Calculated properties

VAuGa in P-62m, on the lattice of VIrGa by optB86b-vdW+SOC => net moment 0.40 μB/atom
NiSn in P6<sub>3</sub>/mmc, lattice fixed to that of AuSn by GGA-PBEsol => net moment 0.00 μB/atom
Ca2FeO3 in P-3m1 by GGA-PBEsol => net moment 0.67 μB/atom
B2 CoFe in Pm-3m, -2.4% equibiaxial strain in (110) by HISS => net moment 2.49 μB/atom; vs measured: CoFe (Pm-3m): net moment 2.42 μB/atom (at room temperature, by vibrating sample magnetometry, on an annealed powder)
Sr<sub>2</sub>Mn<sub>2</sub>OSe<sub>2</sub>F<sub>2</sub> in I4/mmm by PBEsol+SOC => net moment 0.00 μB/atom
VMn<sub>3</sub>Ge<sub>2</sub>C<sub>2</sub> in P3m1 by optPBE-vdW => net moment 0.69 μB/atom
Mn<sub>2</sub>Ge<sub>3</sub>S<sub>2</sub>Se<sub>3</sub> in R3m, at p = 0.5 GPa by mTASK => net moment 1.00 μB/atom
Cu3Au-type Ni<sub>3</sub>In, +2.4% uniaxial deformation along [001], cell otherwise fixed by DFT-LDA => net moment 0.17 μB/atom